tetragonal Sr$_2$FeNbO$_6$ [No. 123]; GGA-PBE (remark: not the ground state); electronic DOS in a window of about ±0.2 eV centered on the Fermi energy: 0.272 states/eV per atom; spin polarization around the Fermi energy: -41.72 %; maximum site-projected spin moment: 3.113 Bohr magnetons
Ge$_3$BiSb$_5$Te$_{12}$, ultrathin sheet; r²SCAN; E$_f$: -0.10 eV/atom
BiOI, ultrathin sheet, +2% uniaxial strain along a shortest lattice vector; GGA-PBE; conduction band minimum below the vacuum level: 4.92 eV
orthorhombic NbW$_6$ [No. 69], -0.5% uniaxial strain along [001]; GGA-PBE; volume per atom: 16.4 Å^3/atom
hexagonal Al$_3$V$_3$N$_8$ [No. 174]; GGA-PBE; E$_f$: -0.85 eV/atom
orthorhombic Ti$_2$GaAl [No. 65], +1.5% uniaxial strain along [010], other dimensions held; GGA-PBE; electronic DOS in a window of about ±0.2 eV centered on the Fermi energy: 0.866 states/eV per atom; average v$_F$: 3.204 10⁵ m/s; energy relative to the unstrained structure: 1.371 meV atom⁻¹; longitudinal stress in uniaxial tension (+) or compression (−): 2.567 GPa
Mo3ReS8 [Pmm2], +1.6% biaxial strain in the (010) plane, other dimensions held; r2SCAN+D3(BJ); electronic DOS in a window of about ±0.4 eV centered on the Fermi energy: 0.308 states/eV per atom; energy relative to the unstrained structure: 5.676 meV atom⁻¹; mean in-plane normal stress in the tension-positive convention: 3.176 GPa
cubic BaSrZr$_2$O$_6$ [No. 225], +1.6% biaxial strain in the (111) plane; HSE06@PBE; calculated band-gap energy: 4.92 eV
orthorhombic AlGaB$_2$N$_4$ [No. 38], -2% uniaxial strain along [001]; GGA-PBEsol; effective mass of electrons: 0.70 m₀
trigonal InGaSb$_2$ [No. 156], -3% biaxial strain in the (0001) plane; PET-OMat-S (machine-learned potential) (remark: without LO-TO splitting); highest phonon wavenumber at q = 0 (without LO–TO splitting): 200 cm-1
tetragonal ZrTi$_2$N$_3$ [No. 139], -2% biaxial strain in the (001) plane; GGA-PBEsol; electronic DOS in a window of about ±0.2 eV centered on the Fermi energy: 0.372 states/eV per atom; energy relative to the unstrained structure: 18.45 meV atom⁻¹; mean in-plane normal stress in the tension-positive convention: -15.19 GPa
monoclinic Ru$_2$PtNiGe$_4$ [No. 6], +0.8% biaxial strain in the (001) plane; MACE-MPA-0+D3(BJ) (machine-learned potential); energy relative to the unstrained structure: 1.427 meV atom⁻¹; mean in-plane normal stress in the tension-positive convention: 1.909 GPa
NbPO5 [P4/nmm], started as P4/n; rSCAN (remark: doubtful: it includes the strain energy of another functional's geometry); energy relative to the Pnma phase: 3.58 meV atom⁻¹
Pt2Mo-type VNi2 [Immm]; r²SCAN; volume per atom: 11.1 Å^3/atom; vs experiment: volume 11.57 Å³/atom (diffraction)
CdBeSSe [Pmm2]; GGA-PBEsol (remark: without LO-TO splitting); highest phonon wavenumber at q = 0 (without LO–TO splitting): 513 cm-1
tetragonal ScBN$_2$ [No. 123]; GGA-PBE; volume per atom: 9.3 Å^3/atom
monoclinic Zr$_3$GeSi$_2$N$_8$ [No. 6]; GGA-PBEsol; E$_f$: -1.00 eV/atom
tetragonal Sc$_2$V$_2$PtCu [No. 123], at 12 GPa; GGA-PBEsol; volume per atom: 14.7 Å^3/atom
V [Im-3m]; GGA-PBEsol; electronic DOS in a window of about ±0.2 eV centered on the Fermi energy: 1.716 states/eV per atom; average v$_F$: 4.082 10⁵ m/s; elastic tensor component C$_{11}$: 295.1 GPa; elastic tensor component C$_{12}$: 151.3 GPa; melting temperature T$_m$: 2214 K; vs experiment: C11 230.9 GPa (298 K, ultrasonic pulse superposition), C12 119 GPa (bcc), melting point 2160 K (bcc)
α-NaVO$_3$, +1% biaxial strain in the (001) plane; GGA-PBE (remark: doubtful); hole effective mass (harmonic mean over directions): 6.223 m₀
Co3Pt2Ni3 [Pm], +4.5% uniaxial strain along [010]; GGA-PBE; net spin moment: 0.99 μB/atom
rhombohedral GaVC2 [R3m, no. 160]; GGA-PBE; calculated smallest valence-to-conduction band gap at the same k-point: 1.351 eV
monoclinic Ta$_3$VS$_{10}$ [No. 8]; PET-MAD-S 1.6 (machine-learned potential) (remark: without LO-TO splitting); highest phonon wavenumber at q = 0 (without LO–TO splitting): 473 cm-1
orthorhombic LiLaVAs$_2$ [No. 47]; PET-OMat-S (machine-learned potential); volume per atom: 19.8 Å^3/atom